| compound | space group | case | method | remark | result | experiment |
|---|---|---|---|---|---|---|
| Ti3WIr2 | P4/mmm | - | MACE-MPA-0 (machine-learned potential) | doubtful: the cell is unstable against strain in DFT | shear modulus (Hill average) 64.94 GPa; Young's modulus (Hill average) 176.3 GPa; elastic constant C11 248.8 GPa; elastic constant C12 185.9 GPa; elastic constant C13 164.9 GPa; elastic constant C33 329.3 GPa | - |
| wurtzite ZnTe | P63mc | +3% biaxial strain in the (11-20) plane | DFT (PBEsol) | - | calculated smallest direct gap 0.855 eV | ZnTe (P63mc): band gap 2.3 eV (nanostructure, micro-photoluminescence of single nanowires at room temperature) |
| AuZn2AlTe4 | I-42m | - | HISS | - | calculated smallest direct gap 2.095 eV; hole mass (harmonic mean over directions) 0.321 m_e; shear modulus (Hill average) 25.26 GPa; Young's modulus (Hill average) 65.70 GPa; elastic constant C11 76.79 GPa; elastic constant C12 43.48 GPa | - |
| anti-CdI2-type dititanium oxide | - | - | GFN1-xTB (tight binding) | - | calculated band gap 0.00 eV | - |
| Li2CaCl2Br2 | Cmmm | - | DFT-LDA | - | mean electron effective mass 0.43 m_e | - |
| YPd2Ge2 | I4/mmm | +1% uniaxial strain along [100] | vdW-DF-C09 | - | lowest optical phonon at the zone centre (negative if imaginary) 50.40 cm⁻¹ | - |
| Sc2YAlN4 | P3m1 | - | LDA+SOC | without LO-TO splitting | highest zone-center phonon frequency 678 cm-1 | - |
| rhombohedral perovskite LAO | - | -4.5% biaxial (0001) strain at constant perpendicular cell length | r2SCAN meta-GGA | - | calculated band gap 4.03 eV | unstrained LaAlO3 (R-3c): band gap 5.6 eV (single crystal, optical measurement) |
| CaMg2Te3 | Immm | - | DFT (PBEsol) | - | mean electron effective mass 0.35 m_e | - |
| Zr3AgZn2 | P4/mmm | - | OFR2 | - | density of states within about 0.2 eV of the Fermi level 0.757 states/eV per atom | - |
| Ca3AlGaAs4 | C2 | - | DFT (PBEsol) | - | bulk modulus 52 GPa | - |
| AgGa2BiTe2 | I-4m2 | - | DFT (PBEsol) | without LO-TO splitting | highest zone-center phonon frequency 206 cm-1 | - |
| BAl4Sb3As2 | R3m | - | SevenNet-0 (machine-learned potential) | without LO-TO splitting | highest zone-center phonon frequency 508 cm-1 | - |
| PtNO2F6 | Cmmm | external pressure of 6 GPa | r2SCAN meta-GGA | - | net magnetic moment 0.10 μB/atom | - |
| ordered Ga0.2Al0.8P | I-4m2 | - | HSE06 hybrid DFT | - | calculated smallest direct gap 2.405 eV | - |
| MgCdSc8Zr2 | I4/mmm | (110) plane strained biaxially by +1.6% | DFT (PBEsol) | without LO-TO splitting | highest zone-center phonon frequency 250 cm-1 | - |
| Fr6H2Br3Cl | Cm | - | HSE06 hybrid DFT | doubtful | hole mass (harmonic mean over directions) 7.094 m_e | - |
| SrHgAsI | R-3m | - | optB88-vdW | - | shear modulus (Hill average) 11.17 GPa; Young's modulus (Hill average) 29.12 GPa; elastic constant C11 54.97 GPa; elastic constant C12 21.00 GPa; elastic constant C13 12.89 GPa; elastic constant C33 30.57 GPa | - |
| Ag3CuAl6 | P-3m1 | - | SevenNet-l3i5 (machine-learned potential) | without LO-TO splitting | highest zone-center phonon frequency 283 cm-1 | - |
| SrCaMgPSb | Cmc2_1 | - | HSE06 hybrid DFT | - | hole mass (harmonic mean over directions) 0.467 m_e; shear modulus (Hill average) 27.46 GPa; Young's modulus (Hill average) 67.83 GPa; Poisson's ratio (Hill average) 0.235; longitudinal speed of sound in a polycrystal 4.735 km/s; transverse speed of sound in a polycrystal 2.787 km/s | - |
| NaAlH4 | Cmcm | - | r2SCAN+D3(BJ)-ATM | - | highest zone-centre vibration of the computed cell 1888 cm⁻¹ | - |
| HfTa2V3C6 | P4/mmm | - | HISS | - | volume 10.1 Å³/atom | - |
| Sr3NF3 | Pm-3m | - | DFT-LDA | - | calculated band gap 0.98 eV | - |
| CsSiTe3 | P-1 | - | DFT (PBEsol) | doubtful | static dielectric constant 16.5 | - |
| ZnAl2SnN4 | Pm | - | r2SCAN meta-GGA | - | volume 11.9 Å³/atom | - |
| Y4Ge2N | I4/mmm | - | PET-OMAD-S (machine-learned potential) | - | formation energy -1.12 eV/atom | - |
| Ga2AlAsSb2 | P3m1 | - | DFT (PBEsol) | without LO-TO splitting | highest zone-center phonon frequency 326 cm-1 | - |
| Ni3Al2Sn | P-3m1 | - | MACE-MPA-0 (machine-learned potential) | - | elastic constant C44 31.43 GPa; Poisson's ratio (Hill average) 0.398; longitudinal speed of sound in a polycrystal 5.084 km/s; transverse speed of sound in a polycrystal 2.092 km/s; elastic Debye temperature 297.6 K | - |
| Ni3SnN | Pm-3m | - | vdW-DF3-opt2 | - | density of states within about 0.2 eV of the Fermi level 0.757 states/eV per atom | - |
| Ti4Fe | I4/m | external pressure of 6 GPa | HSE06 hybrid DFT | without LO-TO splitting | highest zone-center phonon frequency 323 cm-1 | - |
| La3CaAu | Pm-3m | keeping the Sr3CaAu lattice | M11-L | - | density of states within about 0.2 eV of the Fermi level 2.843 states/eV per atom | - |
| L10 VPt | - | - | TM | - | formation energy -0.56 eV/atom | - |